CaCu5-type Co5Y (+0.75% biaxial strain parallel to (0001)) was studied in PBE, where its density of states within about 0.2 eV of the Fermi level equals 1.533 states/eV per atom, its spin polarisation near the Fermi level equals -77.69 % and its largest spin moment on one atom equals 1.536 μB. In the lab, unstrained Co5Y (P6/mmm) shows an ordered moment of 1.48 μB (for Co, 290 K, neutron powder diffraction).